Computed values

Calculations on tetragonal K$_{2}$Mg$_{2}$SbAs (P4mm) (temperature: 300) with Boltzmann equation in PET-MAD, on a structure that the potential relaxed and DFT didn't yield a MLIP-BTE fraction of phonon thermal conductivity arising from intermode tunneling at room temperature of 2.70 %, a fraction of the scattering of heat-carrying phonons arising from four-phonon (4ph) processes at room temperature in a Boltzmann transport calculation with a machine learning interatomic potential (MLIP) of 11.0 %, a phonon mean free path at 50% cumulative lattice thermal conductivity at room temperature (BTE, machine-learning potential) of 23.2 nm, a BTE-calculated a-axis lattice thermal conductivity κ$_{L}$ at room temperature using a machine learning potential (MLP) of 3.94 W/(m·K), a lattice thermal conductivity κ$_{b}$ at room temperature from BTE calculations with an ML potential of 3.94 W/(m·K) and a κ$_{ph}$ ∥ c (300 K, BTE, ML potential) of 1.22 W/(m·K).

With Boltzmann equation in PET-MAD, on a structure that the potential relaxed and DFT didn't, we obtain for monoclinic K$_{5}$Na$_{2}$LiSi$_{8}$ (P2$_{1}$) (temperature: 300) a MLIP-BTE fraction of phonon thermal conductivity arising from intermode tunneling at room temperature of 62.00 %, a fraction of the scattering of heat-carrying phonons arising from four-phonon (4ph) processes at room temperature in a Boltzmann transport calculation with a machine learning interatomic potential (MLIP) of 13.0 %, a phonon mean free path at 50% cumulative lattice thermal conductivity at room temperature (BTE, machine-learning potential) of 4.0 nm, a BTE-calculated a-axis lattice thermal conductivity κ$_{L}$ at room temperature using a machine learning potential (MLP) of 0.34 W/(m·K), a lattice thermal conductivity κ$_{b}$ at room temperature from BTE calculations with an ML potential of 0.38 W/(m·K) and a κ$_{ph}$ ∥ c (300 K, BTE, ML potential) of 0.48 W/(m·K).

Calculations on orthorhombic AgInTeSe (Pmm2) (temperature: 300) with Boltzmann equation in PET-MAD, on a structure that the potential relaxed and DFT didn't yield a MLIP-BTE fraction of phonon thermal conductivity arising from intermode tunneling at room temperature of 3.47 %, a fraction of the scattering of heat-carrying phonons arising from four-phonon (4ph) processes at room temperature in a Boltzmann transport calculation with a machine learning interatomic potential (MLIP) of 31.7 %, a phonon mean free path at 50% cumulative lattice thermal conductivity at room temperature (BTE, machine-learning potential) of 28.8 nm, a BTE-calculated a-axis lattice thermal conductivity κ$_{L}$ at room temperature using a machine learning potential (MLP) of 1.92 W/(m·K), a lattice thermal conductivity κ$_{b}$ at room temperature from BTE calculations with an ML potential of 1.83 W/(m·K) and a κ$_{ph}$ ∥ c (300 K, BTE, ML potential) of 1.44 W/(m·K).

Calculations on tetragonal MgIn$_{2}$Te$_{4}$ (P$\bar{4}$2m) (temperature: 300) with Boltzmann equation in PET-MAD, on a structure that the potential relaxed and DFT didn't yield a MLIP-BTE fraction of phonon thermal conductivity arising from intermode tunneling at room temperature of 0.86 %, a fraction of the scattering of heat-carrying phonons arising from four-phonon (4ph) processes at room temperature in a Boltzmann transport calculation with a machine learning interatomic potential (MLIP) of 9.8 %, a phonon mean free path at 50% cumulative lattice thermal conductivity at room temperature (BTE, machine-learning potential) of 79.1 nm, a BTE-calculated a-axis lattice thermal conductivity κ$_{L}$ at room temperature using a machine learning potential (MLP) of 5.00 W/(m·K), a lattice thermal conductivity κ$_{b}$ at room temperature from BTE calculations with an ML potential of 5.00 W/(m·K) and a κ$_{ph}$ ∥ c (300 K, BTE, ML potential) of 3.36 W/(m·K).

Calculations on MgGeB2O6 (R-3) (temperature: 300) with Boltzmann equation in PET-MAD, on a structure that the potential relaxed and DFT didn't yield a MLIP-BTE fraction of phonon thermal conductivity arising from intermode tunneling at room temperature of 2.00 %, a fraction of the scattering of heat-carrying phonons arising from four-phonon (4ph) processes at room temperature in a Boltzmann transport calculation with a machine learning interatomic potential (MLIP) of 3.1 %, a phonon mean free path at 50% cumulative lattice thermal conductivity at room temperature (BTE, machine-learning potential) of 32.5 nm, a BTE-calculated a-axis lattice thermal conductivity κ$_{L}$ at room temperature using a machine learning potential (MLP) of 19.21 W/(m·K), a lattice thermal conductivity κ$_{b}$ at room temperature from BTE calculations with an ML potential of 19.21 W/(m·K) and a κ$_{ph}$ ∥ c (300 K, BTE, ML potential) of 11.75 W/(m·K).

Calculations on monoclinic Ag$_{2}$HgNi$_{2}$O$_{6}$ (C2/m) (temperature: 300) with Boltzmann equation in PET-MAD, on a structure that the potential relaxed and DFT didn't yield a MLIP-BTE fraction of phonon thermal conductivity arising from intermode tunneling at room temperature of 1.86 %, a fraction of the scattering of heat-carrying phonons arising from four-phonon (4ph) processes at room temperature in a Boltzmann transport calculation with a machine learning interatomic potential (MLIP) of 8.4 %, a phonon mean free path at 50% cumulative lattice thermal conductivity at room temperature (BTE, machine-learning potential) of 28.5 nm, a BTE-calculated a-axis lattice thermal conductivity κ$_{L}$ at room temperature using a machine learning potential (MLP) of 12.46 W/(m·K), a lattice thermal conductivity κ$_{b}$ at room temperature from BTE calculations with an ML potential of 9.24 W/(m·K) and a κ$_{ph}$ ∥ c (300 K, BTE, ML potential) of 17.12 W/(m·K).

With Boltzmann equation in PET-MAD, on a structure that the potential relaxed and DFT didn't, we obtain for Li6TaTe4I3 (R3) (temperature: 300) a MLIP-BTE fraction of phonon thermal conductivity arising from intermode tunneling at room temperature of 8.30 %, a fraction of the scattering of heat-carrying phonons arising from four-phonon (4ph) processes at room temperature in a Boltzmann transport calculation with a machine learning interatomic potential (MLIP) of 24.3 %, a phonon mean free path at 50% cumulative lattice thermal conductivity at room temperature (BTE, machine-learning potential) of 48.2 nm, a BTE-calculated a-axis lattice thermal conductivity κ$_{L}$ at room temperature using a machine learning potential (MLP) of 1.17 W/(m·K), a lattice thermal conductivity κ$_{b}$ at room temperature from BTE calculations with an ML potential of 1.17 W/(m·K) and a κ$_{ph}$ ∥ c (300 K, BTE, ML potential) of 1.26 W/(m·K).

With Boltzmann equation in PET-MAD, on a structure that the potential relaxed and DFT didn't, we obtain for orthorhombic NiPdO$_{2}$ (Pmmm) (temperature: 300) a MLIP-BTE fraction of phonon thermal conductivity arising from intermode tunneling at room temperature of 0.00 %, a fraction of the scattering of heat-carrying phonons arising from four-phonon (4ph) processes at room temperature in a Boltzmann transport calculation with a machine learning interatomic potential (MLIP) of 6.0 %, a phonon mean free path at 50% cumulative lattice thermal conductivity at room temperature (BTE, machine-learning potential) of 176.0 nm, a BTE-calculated a-axis lattice thermal conductivity κ$_{L}$ at room temperature using a machine learning potential (MLP) of 102.95 W/(m·K), a lattice thermal conductivity κ$_{b}$ at room temperature from BTE calculations with an ML potential of 129.80 W/(m·K) and a κ$_{ph}$ ∥ c (300 K, BTE, ML potential) of 94.96 W/(m·K).

Calculations on Pt3SnO8 (P21/c) (temperature: 300) with Boltzmann equation in PET-MAD, on a structure that the potential relaxed and DFT didn't yield a MLIP-BTE fraction of phonon thermal conductivity arising from intermode tunneling at room temperature of 1.61 %, a fraction of the scattering of heat-carrying phonons arising from four-phonon (4ph) processes at room temperature in a Boltzmann transport calculation with a machine learning interatomic potential (MLIP) of 3.6 %, a phonon mean free path at 50% cumulative lattice thermal conductivity at room temperature (BTE, machine-learning potential) of 79.9 nm, a BTE-calculated a-axis lattice thermal conductivity κ$_{L}$ at room temperature using a machine learning potential (MLP) of 26.29 W/(m·K), a lattice thermal conductivity κ$_{b}$ at room temperature from BTE calculations with an ML potential of 23.45 W/(m·K) and a κ$_{ph}$ ∥ c (300 K, BTE, ML potential) of 26.36 W/(m·K).

Calculations on cubic Mg$_{3}$MnO$_{4}$ (Pm$\bar{3}$m) (temperature: 300) with Boltzmann equation in PET-OMat, on a structure that the potential relaxed and DFT didn't yield a MLIP-BTE fraction of phonon thermal conductivity arising from intermode tunneling at room temperature of 3.24 %, a fraction of the scattering of heat-carrying phonons arising from four-phonon (4ph) processes at room temperature in a Boltzmann transport calculation with a machine learning interatomic potential (MLIP) of 10.2 %, a phonon mean free path at 50% cumulative lattice thermal conductivity at room temperature (BTE, machine-learning potential) of 53.4 nm, a BTE-calculated a-axis lattice thermal conductivity κ$_{L}$ at room temperature using a machine learning potential (MLP) of 17.16 W/(m·K), a lattice thermal conductivity κ$_{b}$ at room temperature from BTE calculations with an ML potential of 17.16 W/(m·K) and a κ$_{ph}$ ∥ c (300 K, BTE, ML potential) of 17.16 W/(m·K).

With Boltzmann equation in PET-MAD, on a structure that the potential relaxed and DFT didn't, we obtain for tetragonal Zn$_{2}$SiO$_{4}$ (I$\bar{4}$2d) (temperature: 300) a MLIP-BTE fraction of phonon thermal conductivity arising from intermode tunneling at room temperature of 2.37 %, a fraction of the scattering of heat-carrying phonons arising from four-phonon (4ph) processes at room temperature in a Boltzmann transport calculation with a machine learning interatomic potential (MLIP) of 7.9 %, a phonon mean free path at 50% cumulative lattice thermal conductivity at room temperature (BTE, machine-learning potential) of 68.3 nm, a BTE-calculated a-axis lattice thermal conductivity κ$_{L}$ at room temperature using a machine learning potential (MLP) of 10.74 W/(m·K), a lattice thermal conductivity κ$_{b}$ at room temperature from BTE calculations with an ML potential of 10.74 W/(m·K) and a κ$_{ph}$ ∥ c (300 K, BTE, ML potential) of 11.43 W/(m·K).

Calculations on monoclinic Ba$_{2}$CaLaMg$_{2}$TaWN$_{8}$ (P2$_{1}$) (temperature: 300) with Boltzmann equation in PET-OMat, on a structure that the potential relaxed and DFT didn't yield a MLIP-BTE fraction of phonon thermal conductivity arising from intermode tunneling at room temperature of 16.94 %, a fraction of the scattering of heat-carrying phonons arising from four-phonon (4ph) processes at room temperature in a Boltzmann transport calculation with a machine learning interatomic potential (MLIP) of 6.7 %, a phonon mean free path at 50% cumulative lattice thermal conductivity at room temperature (BTE, machine-learning potential) of 21.0 nm, a BTE-calculated a-axis lattice thermal conductivity κ$_{L}$ at room temperature using a machine learning potential (MLP) of 1.65 W/(m·K), a lattice thermal conductivity κ$_{b}$ at room temperature from BTE calculations with an ML potential of 2.94 W/(m·K) and a κ$_{ph}$ ∥ c (300 K, BTE, ML potential) of 2.42 W/(m·K).

Calculations on β-MoSi2 (P6222) (temperature: 300) with Boltzmann equation in PET-MAD, on a structure that the potential relaxed and DFT didn't yield a MLIP-BTE fraction of phonon thermal conductivity arising from intermode tunneling at room temperature of 2.29 %, a fraction of the scattering of heat-carrying phonons arising from four-phonon (4ph) processes at room temperature in a Boltzmann transport calculation with a machine learning interatomic potential (MLIP) of 4.8 %, a phonon mean free path at 50% cumulative lattice thermal conductivity at room temperature (BTE, machine-learning potential) of 35.0 nm, a BTE-calculated a-axis lattice thermal conductivity κ$_{L}$ at room temperature using a machine learning potential (MLP) of 11.60 W/(m·K), a lattice thermal conductivity κ$_{b}$ at room temperature from BTE calculations with an ML potential of 11.60 W/(m·K) and a κ$_{ph}$ ∥ c (300 K, BTE, ML potential) of 17.34 W/(m·K). Experiment gives MoSi2 (C11b, I4/mmm) a thermal conductivity of 58.9 W/(m K). Experiment gives MoSi2 (I4/mmm) a thermal conductivity of 55.4 W/(m K) (ceramic, 298 K, typical value).

Calculations on tetragonal Mg$_{4}$NiO$_{5}$ (I4/mmm) (temperature: 300, grain: 20) with Boltzmann equation in PET-OMat, on a structure that the potential relaxed and DFT didn't yield a MLIP-BTE fraction of phonon thermal conductivity arising from intermode tunneling at room temperature of 3.25 %, a fraction of the scattering of heat-carrying phonons arising from four-phonon (4ph) processes at room temperature in a Boltzmann transport calculation with a machine learning interatomic potential (MLIP) of 7.4 %, a phonon mean free path at 50% cumulative lattice thermal conductivity at room temperature (BTE, machine-learning potential) of 33.9 nm, a BTE-calculated a-axis lattice thermal conductivity κ$_{L}$ at room temperature using a machine learning potential (MLP) of 23.68 W/(m·K), a lattice thermal conductivity κ$_{b}$ at room temperature from BTE calculations with an ML potential of 23.68 W/(m·K) and a κ$_{ph}$ ∥ c (300 K, BTE, ML potential) of 16.65 W/(m·K).

With Boltzmann equation in PET-MAD, on a structure that the potential relaxed and DFT didn't, we obtain for trigonal LaSbSiO$_{6}$ (P312) (temperature: 300) a MLIP-BTE fraction of phonon thermal conductivity arising from intermode tunneling at room temperature of 2.29 %, a fraction of the scattering of heat-carrying phonons arising from four-phonon (4ph) processes at room temperature in a Boltzmann transport calculation with a machine learning interatomic potential (MLIP) of 4.0 %, a phonon mean free path at 50% cumulative lattice thermal conductivity at room temperature (BTE, machine-learning potential) of 27.4 nm, a BTE-calculated a-axis lattice thermal conductivity κ$_{L}$ at room temperature using a machine learning potential (MLP) of 9.17 W/(m·K), a lattice thermal conductivity κ$_{b}$ at room temperature from BTE calculations with an ML potential of 9.17 W/(m·K) and a κ$_{ph}$ ∥ c (300 K, BTE, ML potential) of 8.60 W/(m·K).

Calculations on orthorhombic KV$_{4}$O$_{10}$F (Cmc2$_{1}$) (temperature: 300) with Boltzmann equation in PET-MAD, on a structure that the potential relaxed and DFT didn't yield a MLIP-BTE fraction of phonon thermal conductivity arising from intermode tunneling at room temperature of 39.00 %, a fraction of the scattering of heat-carrying phonons arising from four-phonon (4ph) processes at room temperature in a Boltzmann transport calculation with a machine learning interatomic potential (MLIP) of 11.0 %, a phonon mean free path at 50% cumulative lattice thermal conductivity at room temperature (BTE, machine-learning potential) of 4.0 nm, a BTE-calculated a-axis lattice thermal conductivity κ$_{L}$ at room temperature using a machine learning potential (MLP) of 0.83 W/(m·K), a lattice thermal conductivity κ$_{b}$ at room temperature from BTE calculations with an ML potential of 1.72 W/(m·K) and a κ$_{ph}$ ∥ c (300 K, BTE, ML potential) of 1.71 W/(m·K).

Calculations on Au3InGa2O6 (P63/mcm) (temperature: 300, grain: 50) with Boltzmann equation in PET-MAD, on a structure that the potential relaxed and DFT didn't yield a MLIP-BTE fraction of phonon thermal conductivity arising from intermode tunneling at room temperature of 2.48 %, a fraction of the scattering of heat-carrying phonons arising from four-phonon (4ph) processes at room temperature in a Boltzmann transport calculation with a machine learning interatomic potential (MLIP) of 9.1 %, a phonon mean free path at 50% cumulative lattice thermal conductivity at room temperature (BTE, machine-learning potential) of 96.9 nm, a BTE-calculated a-axis lattice thermal conductivity κ$_{L}$ at room temperature using a machine learning potential (MLP) of 11.54 W/(m·K), a lattice thermal conductivity κ$_{b}$ at room temperature from BTE calculations with an ML potential of 11.54 W/(m·K) and a κ$_{ph}$ ∥ c (300 K, BTE, ML potential) of 20.72 W/(m·K).

Calculations on monoclinic Lu$_{2}$MoO$_{6}$ (P2/c) (temperature: 300) with Boltzmann equation in PET-MAD, on a structure that the potential relaxed and DFT didn't yield a MLIP-BTE fraction of phonon thermal conductivity arising from intermode tunneling at room temperature of 13.64 %, a fraction of the scattering of heat-carrying phonons arising from four-phonon (4ph) processes at room temperature in a Boltzmann transport calculation with a machine learning interatomic potential (MLIP) of 3.8 %, a phonon mean free path at 50% cumulative lattice thermal conductivity at room temperature (BTE, machine-learning potential) of 32.3 nm, a BTE-calculated a-axis lattice thermal conductivity κ$_{L}$ at room temperature using a machine learning potential (MLP) of 3.03 W/(m·K), a lattice thermal conductivity κ$_{b}$ at room temperature from BTE calculations with an ML potential of 3.52 W/(m·K) and a κ$_{ph}$ ∥ c (300 K, BTE, ML potential) of 3.54 W/(m·K).

Calculations on Fe4B6O13 (I-43m) (temperature: 300, grain: 20) with Boltzmann equation in PET-OMat, on a structure that the potential relaxed and DFT didn't yield a MLIP-BTE fraction of phonon thermal conductivity arising from intermode tunneling at room temperature of 2.72 %, a fraction of the scattering of heat-carrying phonons arising from four-phonon (4ph) processes at room temperature in a Boltzmann transport calculation with a machine learning interatomic potential (MLIP) of 4.1 %, a phonon mean free path at 50% cumulative lattice thermal conductivity at room temperature (BTE, machine-learning potential) of 100.8 nm, a BTE-calculated a-axis lattice thermal conductivity κ$_{L}$ at room temperature using a machine learning potential (MLP) of 17.10 W/(m·K), a lattice thermal conductivity κ$_{b}$ at room temperature from BTE calculations with an ML potential of 17.10 W/(m·K) and a κ$_{ph}$ ∥ c (300 K, BTE, ML potential) of 17.10 W/(m·K).

Calculations on hexagonal InGaO$_{3}$ (P6$_{3}$/mmc) (temperature: 300, grain: 20) with Boltzmann equation in PET-MAD, on a structure that the potential relaxed and DFT didn't yield a MLIP-BTE fraction of phonon thermal conductivity arising from intermode tunneling at room temperature of 1.33 %, a fraction of the scattering of heat-carrying phonons arising from four-phonon (4ph) processes at room temperature in a Boltzmann transport calculation with a machine learning interatomic potential (MLIP) of 4.4 %, a phonon mean free path at 50% cumulative lattice thermal conductivity at room temperature (BTE, machine-learning potential) of 88.8 nm, a BTE-calculated a-axis lattice thermal conductivity κ$_{L}$ at room temperature using a machine learning potential (MLP) of 24.51 W/(m·K), a lattice thermal conductivity κ$_{b}$ at room temperature from BTE calculations with an ML potential of 24.51 W/(m·K) and a κ$_{ph}$ ∥ c (300 K, BTE, ML potential) of 18.48 W/(m·K).

With Boltzmann equation in PET-MAD, on a structure that the potential relaxed and DFT didn't, we obtain for cubic BeSe (F$\bar{4}$3m) (temperature: 300) a MLIP-BTE fraction of phonon thermal conductivity arising from intermode tunneling at room temperature of 0.49 %, a fraction of the scattering of heat-carrying phonons arising from four-phonon (4ph) processes at room temperature in a Boltzmann transport calculation with a machine learning interatomic potential (MLIP) of 8.7 %, a phonon mean free path at 50% cumulative lattice thermal conductivity at room temperature (BTE, machine-learning potential) of 132.1 nm, a BTE-calculated a-axis lattice thermal conductivity κ$_{L}$ at room temperature using a machine learning potential (MLP) of 103.67 W/(m·K), a lattice thermal conductivity κ$_{b}$ at room temperature from BTE calculations with an ML potential of 103.67 W/(m·K) and a κ$_{ph}$ ∥ c (300 K, BTE, ML potential) of 103.67 W/(m·K).

Calculations on tetragonal HfO$_{2}$ (I4$_{1}$/amd) (temperature: 300, grain: 20) with Boltzmann equation in PET-MAD, on a structure that the potential relaxed and DFT didn't yield a MLIP-BTE fraction of phonon thermal conductivity arising from intermode tunneling at room temperature of 2.33 %, a fraction of the scattering of heat-carrying phonons arising from four-phonon (4ph) processes at room temperature in a Boltzmann transport calculation with a machine learning interatomic potential (MLIP) of 9.2 %, a phonon mean free path at 50% cumulative lattice thermal conductivity at room temperature (BTE, machine-learning potential) of 29.8 nm, a BTE-calculated a-axis lattice thermal conductivity κ$_{L}$ at room temperature using a machine learning potential (MLP) of 16.26 W/(m·K), a lattice thermal conductivity κ$_{b}$ at room temperature from BTE calculations with an ML potential of 16.26 W/(m·K) and a κ$_{ph}$ ∥ c (300 K, BTE, ML potential) of 7.81 W/(m·K). Experiment gives HfO2 (phase not stated) a thermal conductivity of 1.1 W/(m K) (298 K) and a thermal conductivity of 1.7 W/(m K).

With Boltzmann equation in PET-MAD, on a structure that the potential relaxed and DFT didn't, we obtain for cubic YPtSb (F$\bar{4}$3m) (temperature: 300) a MLIP-BTE fraction of phonon thermal conductivity arising from intermode tunneling at room temperature of 1.14 %, a fraction of the scattering of heat-carrying phonons arising from four-phonon (4ph) processes at room temperature in a Boltzmann transport calculation with a machine learning interatomic potential (MLIP) of 5.6 %, a phonon mean free path at 50% cumulative lattice thermal conductivity at room temperature (BTE, machine-learning potential) of 61.1 nm, a BTE-calculated a-axis lattice thermal conductivity κ$_{L}$ at room temperature using a machine learning potential (MLP) of 3.95 W/(m·K), a lattice thermal conductivity κ$_{b}$ at room temperature from BTE calculations with an ML potential of 3.95 W/(m·K) and a κ$_{ph}$ ∥ c (300 K, BTE, ML potential) of 3.95 W/(m·K).

With Boltzmann equation in PET-MAD, on a structure that the potential relaxed and DFT didn't, we obtain for rhombohedral PbInSeI (R3m) (temperature: 300) a MLIP-BTE fraction of phonon thermal conductivity arising from intermode tunneling at room temperature of 13.00 %, a fraction of the scattering of heat-carrying phonons arising from four-phonon (4ph) processes at room temperature in a Boltzmann transport calculation with a machine learning interatomic potential (MLIP) of 14.0 %, a phonon mean free path at 50% cumulative lattice thermal conductivity at room temperature (BTE, machine-learning potential) of 7.3 nm, a BTE-calculated a-axis lattice thermal conductivity κ$_{L}$ at room temperature using a machine learning potential (MLP) of 0.70 W/(m·K), a lattice thermal conductivity κ$_{b}$ at room temperature from BTE calculations with an ML potential of 0.70 W/(m·K) and a κ$_{ph}$ ∥ c (300 K, BTE, ML potential) of 0.47 W/(m·K).

Calculations on LiGaO2 (R-3m) (temperature: 300) with Boltzmann equation in PET-MAD, on a structure that the potential relaxed and DFT didn't yield a MLIP-BTE fraction of phonon thermal conductivity arising from intermode tunneling at room temperature of 4.25 %, a fraction of the scattering of heat-carrying phonons arising from four-phonon (4ph) processes at room temperature in a Boltzmann transport calculation with a machine learning interatomic potential (MLIP) of 9.2 %, a phonon mean free path at 50% cumulative lattice thermal conductivity at room temperature (BTE, machine-learning potential) of 15.4 nm, a BTE-calculated a-axis lattice thermal conductivity κ$_{L}$ at room temperature using a machine learning potential (MLP) of 12.08 W/(m·K), a lattice thermal conductivity κ$_{b}$ at room temperature from BTE calculations with an ML potential of 12.08 W/(m·K) and a κ$_{ph}$ ∥ c (300 K, BTE, ML potential) of 5.66 W/(m·K). As measured, LiGaO2 (Pna21) has a thermal conductivity of 17 W/(m K) (single crystal, 295 K, 3-omega).

With Boltzmann equation in PET-MAD, on a structure that the potential relaxed and DFT didn't, we obtain for orthorhombic VPO$_{5}$ (Pnma) (temperature: 300) a MLIP-BTE fraction of phonon thermal conductivity arising from intermode tunneling at room temperature of 11.96 %, a fraction of the scattering of heat-carrying phonons arising from four-phonon (4ph) processes at room temperature in a Boltzmann transport calculation with a machine learning interatomic potential (MLIP) of 12.9 %, a phonon mean free path at 50% cumulative lattice thermal conductivity at room temperature (BTE, machine-learning potential) of 8.1 nm, a BTE-calculated a-axis lattice thermal conductivity κ$_{L}$ at room temperature using a machine learning potential (MLP) of 2.49 W/(m·K), a lattice thermal conductivity κ$_{b}$ at room temperature from BTE calculations with an ML potential of 6.40 W/(m·K) and a κ$_{ph}$ ∥ c (300 K, BTE, ML potential) of 2.86 W/(m·K).

With Boltzmann equation in PET-MAD, on a structure that the potential relaxed and DFT didn't, we obtain for orthorhombic TiO$_{2}$ (Pbca) (temperature: 300) a MLIP-BTE fraction of phonon thermal conductivity arising from intermode tunneling at room temperature of 18.59 %, a fraction of the scattering of heat-carrying phonons arising from four-phonon (4ph) processes at room temperature in a Boltzmann transport calculation with a machine learning interatomic potential (MLIP) of 7.7 %, a phonon mean free path at 50% cumulative lattice thermal conductivity at room temperature (BTE, machine-learning potential) of 18.8 nm, a BTE-calculated a-axis lattice thermal conductivity κ$_{L}$ at room temperature using a machine learning potential (MLP) of 5.56 W/(m·K), a lattice thermal conductivity κ$_{b}$ at room temperature from BTE calculations with an ML potential of 5.66 W/(m·K) and a κ$_{ph}$ ∥ c (300 K, BTE, ML potential) of 5.13 W/(m·K). Measurements on TiO2 (P42/mnm) find a thermal conductivity of 6.5 W/(m K) (in the basal plane, 295 K, time-domain thermoreflectance). Measurements on TiO2 (rutile, P42/mnm) find a thermal conductivity of 12.9 W/(m K) (along c, 298 K).

Calculations on Sc2Si2O7 (C2/m) (temperature: 300) with Boltzmann equation in PET-MAD, on a structure that the potential relaxed and DFT didn't yield a MLIP-BTE fraction of phonon thermal conductivity arising from intermode tunneling at room temperature of 4.00 %, a fraction of the scattering of heat-carrying phonons arising from four-phonon (4ph) processes at room temperature in a Boltzmann transport calculation with a machine learning interatomic potential (MLIP) of 9.0 %, a phonon mean free path at 50% cumulative lattice thermal conductivity at room temperature (BTE, machine-learning potential) of 42.7 nm, a BTE-calculated a-axis lattice thermal conductivity κ$_{L}$ at room temperature using a machine learning potential (MLP) of 10.89 W/(m·K), a lattice thermal conductivity κ$_{b}$ at room temperature from BTE calculations with an ML potential of 9.38 W/(m·K) and a κ$_{ph}$ ∥ c (300 K, BTE, ML potential) of 11.08 W/(m·K). When it is measured, the thermal conductivity is 9.3 W/(m K) (polycrystal, 295 K, steady-state thermoreflectance).

Calculations on tetragonal Cd$_{2}$SnP$_{2}$Se (I$\bar{4}$m2) (temperature: 300) with Boltzmann equation in PET-MAD, on a structure that the potential relaxed and DFT didn't yield a MLIP-BTE fraction of phonon thermal conductivity arising from intermode tunneling at room temperature of 0.58 %, a fraction of the scattering of heat-carrying phonons arising from four-phonon (4ph) processes at room temperature in a Boltzmann transport calculation with a machine learning interatomic potential (MLIP) of 18.3 %, a phonon mean free path at 50% cumulative lattice thermal conductivity at room temperature (BTE, machine-learning potential) of 172.7 nm, a BTE-calculated a-axis lattice thermal conductivity κ$_{L}$ at room temperature using a machine learning potential (MLP) of 10.59 W/(m·K), a lattice thermal conductivity κ$_{b}$ at room temperature from BTE calculations with an ML potential of 10.59 W/(m·K) and a κ$_{ph}$ ∥ c (300 K, BTE, ML potential) of 6.22 W/(m·K).

Calculations on monoclinic CuAl$_{2}$Si$_{2}$As$_{5}$ (C2) (temperature: 300) with Boltzmann equation in PET-MAD, on a structure that the potential relaxed and DFT didn't yield a MLIP-BTE fraction of phonon thermal conductivity arising from intermode tunneling at room temperature of 0.51 %, a fraction of the scattering of heat-carrying phonons arising from four-phonon (4ph) processes at room temperature in a Boltzmann transport calculation with a machine learning interatomic potential (MLIP) of 9.9 %, a phonon mean free path at 50% cumulative lattice thermal conductivity at room temperature (BTE, machine-learning potential) of 287.2 nm, a BTE-calculated a-axis lattice thermal conductivity κ$_{L}$ at room temperature using a machine learning potential (MLP) of 21.58 W/(m·K), a lattice thermal conductivity κ$_{b}$ at room temperature from BTE calculations with an ML potential of 20.06 W/(m·K) and a κ$_{ph}$ ∥ c (300 K, BTE, ML potential) of 22.00 W/(m·K).

With Boltzmann equation in PET-MAD, on a structure that the potential relaxed and DFT didn't, we obtain for CuIrO2 (P63/mmc) (temperature: 300, grain: 50) a MLIP-BTE fraction of phonon thermal conductivity arising from intermode tunneling at room temperature of 0.89 %, a fraction of the scattering of heat-carrying phonons arising from four-phonon (4ph) processes at room temperature in a Boltzmann transport calculation with a machine learning interatomic potential (MLIP) of 15.0 %, a phonon mean free path at 50% cumulative lattice thermal conductivity at room temperature (BTE, machine-learning potential) of 46.6 nm, a BTE-calculated a-axis lattice thermal conductivity κ$_{L}$ at room temperature using a machine learning potential (MLP) of 24.41 W/(m·K), a lattice thermal conductivity κ$_{b}$ at room temperature from BTE calculations with an ML potential of 24.41 W/(m·K) and a κ$_{ph}$ ∥ c (300 K, BTE, ML potential) of 19.40 W/(m·K).

With Boltzmann equation in PET-MAD, on a structure that the potential relaxed and DFT didn't, we obtain for monoclinic Rb$_{2}$Na$_{2}$GaAl$_{3}$Bi$_{4}$Sb$_{12}$ (Pm) (temperature: 300) a MLIP-BTE fraction of phonon thermal conductivity arising from intermode tunneling at room temperature of 19.07 %, a fraction of the scattering of heat-carrying phonons arising from four-phonon (4ph) processes at room temperature in a Boltzmann transport calculation with a machine learning interatomic potential (MLIP) of 19.6 %, a phonon mean free path at 50% cumulative lattice thermal conductivity at room temperature (BTE, machine-learning potential) of 7.1 nm, a BTE-calculated a-axis lattice thermal conductivity κ$_{L}$ at room temperature using a machine learning potential (MLP) of 0.28 W/(m·K), a lattice thermal conductivity κ$_{b}$ at room temperature from BTE calculations with an ML potential of 0.99 W/(m·K) and a κ$_{ph}$ ∥ c (300 K, BTE, ML potential) of 0.28 W/(m·K).